| compound | symmetry | system | method | remark | highest phonon wavenumber at q = 0 (without LO–TO splitting) [cm⁻¹] | expt. |
|---|---|---|---|---|---|---|
| ordered GaTe$_{0.5}$Se$_{0.5}$ | P$\bar{6}$m2 | +2.4% (0001) biaxial strain, out-of-plane dimension fixed | DFT (LDA) | without LO-TO splitting | 290 | - |
| ScNbCo2Bi2 | R3m | - | PET-OMat-S (machine-learned potential) | without LO-TO splitting | 256 | - |
| Ir$_{2}$Si | P6$_{3}$/mmc | under 20 GPa pressure | DFT-PBEsol | without LO-TO splitting | 408 | - |
| TiPtSi$_{2}$ | P4/mmm | - | DFT-PBE | without LO-TO splitting | 341 | - |
| Al2O3 | R-3 | +2% uniaxial strain along [0001] | DFT-PBEsol | without LO-TO splitting | 714 | unstrained Al2O3 (corundum, R-3c): highest zone-centre phonon = 751 cm⁻¹ (ceramic, Raman backscattering) |
| lithium thiogallate (LiGaS$_{2}$) | P$\bar{3}$m1 | +3% (0001) biaxial strain, out-of-plane dimension fixed | DFT-PBEsol | without LO-TO splitting | 355 | - |
| AlInO$_{3}$ | R$\bar{3}$c | - | SevenNet-l3i5 (machine-learned potential) | without LO-TO splitting | 697 | - |
| HfPtSe4 | P2/m | - | SevenNet-0+D3(BJ) (machine-learned potential) | without LO-TO splitting | 204 | - |
| DyLaNi2C4 | Amm2 | - | SevenNet-l3i5 (machine-learned potential) | without LO-TO splitting | 1341 | - |
| ferroelectric sodium nitrite | - | - | MACE-MPA-0+D3(BJ) (machine-learned potential) | without LO-TO splitting | 1326 | highest zone-centre phonon = 1327 cm⁻¹ (powder, Raman) |
| BeSc$_{2}$P$_{2}$Te | P$\bar{6}$m2 | lattice parameters set to BeSc$_{2}$P$_{2}$Se values | DFT-PBE | without LO-TO splitting | 953 | - |
| InGaPAs | R3m | - | PET-OMat-S (machine-learned potential) | without LO-TO splitting | 304 | - |